Calculations on orthorhombic Al₃P₂As (space group Pmn2₁, No. 31) with r2SCAN (remark: without LO-TO splitting) yield a maximum zone-center phonon frequency (no LO-TO splitting) of 458 1/cm.

Calculations on orthorhombic Sr₂CdO₃ (space group Imm2, No. 44) ((001) plane strained biaxially by +1.6%) with OFR2 yield an atomic volume of 16.0 Å^3/atom.

With TM, we obtain for orthorhombic MgZn₂O₃ (space group Immm, No. 71) a calculated band gap of 1.75 eV. In experiments on MgZn2O3 (alloy, P63mc), the band gap is 3.99 eV (film, optical transmission).

Calculations on hexagonal BaTiAs₂ (space group P6₃/mmc, No. 194) (+3.6% (0001) biaxial strain, out-of-plane dimension fixed) with PBEsol (remark: without LO-TO splitting) yield a maximum zone-center phonon frequency (no LO-TO splitting) of 228 1/cm.